PBE gives a neutral Ta vacancy (V_Ta) in tantalum niobium oxide TaNbO5 (Immm, No. 71) (cell size N_atoms = 42) (remark: doubtful) a mean radial displacement of the defect's first coordination shell (positive outward) of 0.192 Å and a greatest distance moved by any host atom of 0.699 Å. PBEsol gives PbCdSSe(11-20) (R3m, No. 160) (film thickness 4.1 Å) a γ_surf of 0.25 J m-2. As measured, CaS (Fm-3m) has a volume of 23.03 Å³/atom (diffraction). PET-OMAD-S (machine-learned potential) predicts that rock-salt CaS (Fm-3m) has a volume of 22.3 Å³ per atom. Experimentally, RuAl (Pm-3m) has a formation enthalpy of -124 kJ/mol, or -0.643 eV per atom (give or take 0.017, by direct synthesis calorimetry). PBEsol gives intermetallic RuAl (P213, No. 198) (remark: doubtful: it includes the strain energy of another functional's geometry) an E_f of -0.42 eV per atom. r²SCAN predicts that ordered AlP0.5As0.5 (R3m, No. 160) has an electron effective mass of 0.32 m_0. HSE06@PBE predicts that a sheet of alpha-PbO (2 ML) has an ionization potential of 5.02 eV. PBEsol gives a (11-20)-oriented surface of lead tin oxide PbSnO2 (R3m, No. 160) (film thickness 5.7 Å) an EA of 3.36 eV. vdW-DF-cx predicts that a neutral Se vacancy (V_Se) (6-fold site) in rhombohedral Sb2Se3 (R-3m, No. 166) (cell size N_atoms = 35) (remark: doubtful) has a M_tot per cell of 0.002 Bohr magnetons. HSE06+D3(BJ) predicts that a sheet of BiSb5Se9 has an ionization potential of 5.75 eV. PBEsol gives a N dopant on an O site (N_O) in rhombohedral BaTiO3 (x_N = 8.33%) a M_tot per cell of 1 Bohr magnetons and a largest on-site spin moment of 0.532 Bohr magnetons. PBEsol predicts that a neutral Ag-on-Au antisite in PdAuAg6 (P4/mmm) (32-atom cell) has a DOS near E_F (about ±0.4 eV) of 0.250 states/eV per atom. PET-OMat-S (machine-learned potential) predicts that neutral antisite C on the Si sublattice (C_Si) in Si4Ge3C (P-43m, No. 215) (64-atom host supercell, chemical potentials taken from the elemental phases) has a defect formation enthalpy ΔH_f of 2.31 eV. rVV10 predicts that a sheet of tantalum molybdenum selenide TaMo3Se8 (Cm, No. 8) (1-layer) has an E_f of -0.52 eV per atom. r²SCAN gives a Zn dopant on a Li site (Zn_Li) in lithium calcium phosphide LiCaP (P31m, No. 157) (1-in-9 replacement) a ΔE_sub of 2.03 eV. LAK gives a sheet of orthorhombic SiP (2 ML) an EA of 3.79 eV. SevenNet-l3i5 (machine-learned potential) gives a (010)-oriented surface of aluminum gallium antimonide Al5GaSb6 (Cm, No. 8) (film thickness 6.6 Å) a γ_surf of 0.46 J m-2.